C14H8CuF4N4O4 (P-1): calculated and measured properties

Volume. Calculations give 10.3 Å³/atom with r2SCAN+rVV10. In the lab it is 11.05 Å³/atom (293 K, diffraction).